HSE06 run on Lu2S3 [Fddd] finished: calculated bandgap energy = 2.61 eV; vs measured: Lu2S3 (R-3c): band gap 3.2 eV